monoclinic AgSbO2 (C2/m) was studied in PBEsol, where its hole mass (harmonic mean over directions) equals 0.995 m_e.
Within PBE, Pt4GeSi3 (Pm) is found to have a volume of 15.8 Å³ per atom.
SrCa2F6 (P-3m1) was studied in PBEsol, where its bulk modulus equals 81 GPa.
tetragonal Pb2CoZnS4 (P4/mmm) (P = 2 GPa) was studied in WC, where its net magnetic moment equals 0.21 μB per atom.
monoclinic Y2In3AlN6 (Cm) was studied in r2SCAN, where its hole mass (harmonic mean over directions) equals 0.735 m_e.
monoclinic InS (C2/m) (biaxially strained by +1% in the (001) plane, cell otherwise fixed) was studied in r2SCAN+rVV10, where its hole mass (harmonic mean over directions) equals 0.386 m_e, its energy relative to the unstrained cell equals 2.231 meV/atom and its mean in-plane stress, positive in tension equals 1.491 GPa.
monoclinic PbCd2S3 (Cc) was studied in SevenNet-l3i5 (machine-learned potential), where its volume equals 28.9 Å³ per atom.
cubic LiScCo4Se8 (F-43m) was studied in PBEsol, where its mean electron effective mass equals 0.47 electron masses.
tetragonal CsKAgInCl6 (P4_2/mmc) was studied in PBEsol (remark: doubtful), where its energy relative to the F-43m order equals 18.42 meV/atom.
FeCo2Ni (P4/mmm) (+2% uniaxial strain along [100]) was studied in LDA, where its lattice constant c equals 3.409 Å, its density equals 9.454 g/cm³, its mean distance to the nearest neighbour equals 2.412 Å, its shortest distance from Fe to its first shell of neighbours equals 2.412 Å, its longest distance from Fe to its first shell of neighbours equals 2.447 Å and its mean transverse strain equals -0.752 %.
orthorhombic AlB3N4 (Pmm2) was studied in rev-vdW-DF2, where its volume equals 10.4 Å³ per atom.
Within PBEsol, orthorhombic BaPbTi2O6 (Pmm2) (biaxial ε∥ = +1.5%, (001) plane) is found to have a longest distance from Ba to its first shell of neighbours of 2.926 Å and a strain normal to the (001) plane of -2.174 %.
Within PBEsol, rhombohedral GaAlSe3 (R-3) is found to have a volume of 20.8 Å³ per atom.
cubic Ni3S4 (Fd-3m) (+3% [111] uniaxial strain) was studied in PBEsol, where its volume equals 14.5 Å³ per atom. Experimentally, unstrained Ni3S4 (Fd-3m) has a volume of 16.05 Å³/atom (diffraction).
Within CHGNet 0.3.0 (machine-learned potential), hexagonal Laves phase HfFe2 (P = 5 GPa) is found to have a volume of 13.8 Å³ per atom.
orthorhombic Ti3Co2NiSi3 (Amm2) (-1.5% [100] uniaxial strain) was studied in PBEsol, where its density of states within about 0.2 eV of the Fermi level equals 0.795 states/eV per atom, its energy relative to the unstrained cell equals 2.016 meV/atom and its uniaxial stress, positive in tension equals -2.904 GPa.
ZrSi2N4 (R3m) was studied in r2SCAN, where its mean electron effective mass equals 0.85 electron masses.
rhombohedral InAlTe2 (R-3m) (same cell size and shape as LiAlTe2) was studied in PBE, where its mean distance to the nearest neighbour equals 2.855 Å and its mean distance from the In site to its 6 nearest neighbours equals 3.048 Å.
Within PBEsol, In5P3As2 (R3m) (+2.4% biaxial strain in the (0001) plane, other dimensions held) (remark: doubtful: the gap is so narrow that the bands may be crossed or inverted) is found to have a calculated smallest direct gap of 0.045 eV. As measured, In5P3As2 (alloy, F-43m) has a band gap of 0.93 eV (film, 4 K, photoluminescence).
A freestanding sheet of MoO2 was studied in PBE, where its lowest optical phonon at the zone centre (negative if imaginary) equals 455.0 cm⁻¹.
GeSi2N4 (P21/m) (+1.6% biaxial strain in the (001) plane) was studied in GLLB-SC, where its calculated smallest direct gap equals 5.236 eV.
Within PBEsol, a sheet of CrSBr is found to have a net magnetic moment of 1.00 μB per atom.
A freestanding sheet of In2SeS (+1.2% in-plane biaxial strain) was studied in LDA, where its energy relative to the unstrained cell equals 2.034 meV/atom and its mean in-plane stress, positive in tension equals 0.918 N/m.
monoclinic In2Ga3AlP6 (Cm) (P = 3 GPa) was studied in PBEsol (remark: doubtful: the average over energy may be far from the value at the Fermi level itself, and can even change the other way), where its density of states within about 0.4 eV of the Fermi level equals 0.286 states/eV per atom.
Within PBEsol, rhombohedral CuGaF4 (R-3m) (remark: doubtful) is found to have a density of states within about 0.2 eV of the Fermi level of 0.302 states/eV per atom.
Within rSCAN, tetragonal SbFeO3 (P4mm) (remark: not the ground state) is found to have a largest spin moment on one atom of 4.007 μB.
B2 CoFe was studied in MS2, where its density of states within about 0.2 eV of the Fermi level equals 0.581 states/eV per atom, its mean Fermi velocity equals 4.722 10⁵ m/s, its spin polarisation near the Fermi level equals -52.15 % and its largest spin moment on one atom equals 2.866 μB. As measured, it has an ordered moment of 3.05 μB (ordered CsCl type, for Fe, approximate).
SnGe5N8 (F-43m) (-1.6% uniaxial strain along [001]) was studied in PBE, where its mean electron effective mass equals 0.15 electron masses.
Within r2SCAN+rVV10, tetragonal LaOBiS2 (P4/nmm) (+0.75% [110] uniaxial strain) is found to have a lowest optical phonon at the zone centre (negative if imaginary) of -91.79 cm⁻¹.
Within PBE, monoclinic HfZrTi2O8 (Pm) (biaxially strained by +1.6% in the (001) plane, cell otherwise fixed) is found to have a mean distance to the nearest neighbour of 1.918 Å, a shortest distance from Hf to its first shell of neighbours of 1.983 Å and a longest distance from Hf to its first shell of neighbours of 2.085 Å.
Within PBEsol, tetragonal Ni9Al2Ge (P4/mmm) (biaxial ε∥ = +1.5%, (100) plane) is found to have a largest spin moment on one atom of 0.230 μB, an energy relative to the unstrained cell of 3.498 meV/atom and a mean in-plane stress, positive in tension of 3.097 GPa.
A sheet of CdBr2 (on the lattice of HgBr2) was studied in PBE+D3(BJ), where its mean electron effective mass equals 0.61 electron masses.